First-principles data

formula; symmetry; system; method; remark; result; measured
Co2PdFe4; I4mm; +0.8% biaxial strain in the (110) plane; HSE; -; magnetic moment 2.3 μB/atom; -
PbV2O6; P-31m; -; MACE-MPA-0 (machine-learned potential); -; "GH 38.90 GPa; isotropic Young's modulus in the Voigt–Reuss–Hill (VRH) scheme 102.7 GPa; C11 209.7 GPa; C12 104.0 GPa; C13 53.66 GPa; C33 98.61 GPa"; -
BaLaNO; R3m; -; HSE; -; calculated band gap Eg 1.9 eV; -
Pt2ZnGe2; P-3m1; -; HSE; without LO-TO splitting; maximum zone-center phonon frequency (no LO-TO splitting) 245 1/cm; -
TaS (tantalum monosulfide); P6_3/mmc; -; vdW-DF2; -; "density of states within about 0.2 eV of the Fermi energy 0.701 states/eV per atom; average vF 5.466 10⁵ m/s; GH 70.51 GPa; isotropic Young's modulus in the Voigt–Reuss–Hill (VRH) scheme 183.7 GPa; C11 214.0 GPa; C12 119.2 GPa"; -
YFeC2; P4/nmm; -; GGA-PBEsol; -; "volumetric mass density 6.286 g cm⁻³; mean nearest-neighbour distance 1.827 Å; unit-cell edge length a 3.474 Å; cell length c 7.388 Å; avg. NN distance at the Y site (5 neighbors) 2.446 Å"; -
CH7N7O4; Pc; -; r2SCAN+D3(BJ); -; mean atomic volume 9 Å^3/atom; volume = 9.59 Å³/atom (293 K, diffraction)
ZrSnSe2Te2; P-3m1; +3% biaxial strain in the (0001) plane, other dimensions held; DFT-LDA; -; density of states within about 0.2 eV of the Fermi energy 0.292 states/eV per atom; -
In4B3P6Sb; R3m; -; r2SCAN+rVV10; -; formation energy per atom 0.1 eV per atom; -
stannite-type CZGeSe; -; -; GGA-PBEsol; -; mean atomic volume 21 Å^3/atom; volume = 21.73 Å³/atom (diffraction)
CaMg2Ag4; I4/mmm; at the lattice parameters of BaMg2Ag4; r²SCAN; doubtful; density of states within about 0.2 eV of the Fermi energy 0.353 states/eV per atom; -
Ca3ScPt4; P4/mmm; -; SevenNet-0 (machine-learned potential); without LO-TO splitting; maximum zone-center phonon frequency (no LO-TO splitting) 204 1/cm; -